First-principles data

Within r2SCAN meta-GGA, Ga<sub>6</sub>Al<sub>2</sub>In<sub>4</sub>As<sub>3</sub>Sb<sub>9</sub> (space group Cm) is found to have a mean bond length at the Al site for 4-fold coordination of 2.605 angstrom and a mean bond length at the In site for 4-fold coordination of 2.755 angstrom.

SnPb3Se2Te2 (space group I4/mmm) was studied in SevenNet-l3i5 (machine-learned potential), where its ω<sub>max</sub>(Γ) of the simulation cell equals 107.5 cm-1.

LaCuGa<sub>3</sub> (space group I4mm) was studied in r2SCAN meta-GGA, where its N(E) within ~0.4 eV of E<sub>F</sub> equals 0.297 states/eV per atom.

L12 PtAu3 (space group Pm-3m) was studied in EAM (force field), where its G<sub>Hill</sub> equals 9.81 GPa, its Young's modulus (Voigt–Reuss–Hill average) equals 28.76 GPa, its mixing enthalpy (reference states: Pt and Au, both in space group Fm-3m) equals 24.44 meV atom⁻¹, its Voigt-Reuss-Hill Poisson ratio ν<sub>VRH</sub> equals 0.466, its polycrystalline longitudinal sound velocity equals 2.857 km s⁻¹ and its transverse sound velocity v<sub>t</sub> of the polycrystalline aggregate equals 0.720 km s⁻¹.

Experimentally, PbS (Fm-3m) has a volume of 26.15 Å³/atom (diffraction). galena (PbS) (space group Fm-3m) was studied in PET-OMAD-S (machine-learned potential), where its atomic volume equals 25.7 A^3/atom.

Within HSE06@PBE, Pb3Si2GeC6 (space group P31m) is found to have a calculated electronic band gap of 1.26 eV.

GeSb<sub>2</sub>SeTe<sub>3</sub> (space group R3m) was studied in r²SCAN+rVV10, where its m<sub>h</sub>* (harmonic average over directions) equals 0.661 mₑ.

In experiments on PbTe (cubic, Fm-3m), the electron affinity is 4.6 eV (298 K). Within revTPSS, the (010) surface of PbTe (space group P63/mmc) (7.7 Å film) is found to have an E<sub>vac</sub> − E<sub>CBM</sub> of 4.12 eV.

Within DFT (PBE), a (11-20) film of ordered Ba<sub>0.5</sub>Sr<sub>0.5</sub>O (approx. thickness: 8 Å, orientation: {110} (parent cubic basis), substitution: Ca for outermost Ba) is found to have a mean nearest-neighbor separation of 2.356 angstrom, a vertical distance between the top and bottom atoms of 5.493 angstrom and a distance from a substituted site to the nearest host atom in the film of 2.322 angstrom.

In<sub>2</sub>AlGaN<sub>4</sub> (space group Pm) was studied in DFT-LDA, where its unit cell dimension a equals 5.375 angstrom, its lattice parameter b equals 3.290 angstrom and its c-axis length equals 5.757 angstrom.

MgCdZn<sub>4</sub>O<sub>6</sub> (space group P3m1) was studied in SevenNet-l3i5 (machine-learned potential), where its C44 equals 29.39 GPa and its Voigt-Reuss-Hill Poisson ratio ν<sub>VRH</sub> equals 0.369.

When FeNi (P4/mmm) is measured, the volume is 11.49 Å³/atom (diffraction). L10 FeNi (space group P4/mmm) was studied in DFT (PBEsol), where its atomic volume equals 10.9 A^3/atom.

Measurements on GaAs (F-43m) find a bulk modulus of 74.66 GPa (298 K, isothermal). zinc blende gallium arsenide (space group F-43m) was studied in PET-OMat-S (machine-learned potential), where its bulk modulus K equals 59 GPa.

H<sub>O</sub> (site 2 of 4) in yttrium tantalate (YTaO<sub>4</sub>) (space group P2<sub>1</sub>) (on 1 of 16 sublattice sites) was studied in DFT (PBE), where its unit cell dimension a equals 5.237 angstrom, its lattice parameter b equals 5.226 angstrom, its c-axis length equals 5.399 angstrom, its avg. dopant–NN distance (2 neighbors) equals 2.124 angstrom and its volume change per atom equals 0.182 %.

Within DFT (PBEsol), the (001) surface of ZrGe (space group Fm-3m) (21.6 Å film) is found to have a mean nearest-neighbor separation of 2.680 angstrom, a film thickness t from the outermost nuclear positions of 19.30 angstrom and a shortest interatomic distance d<sub>min</sub> of 2.620 angstrom.

Within DFT-LDA, InBAs<sub>2</sub> (space group R3m) is found to have an atomic volume of 20.0 A^3/atom.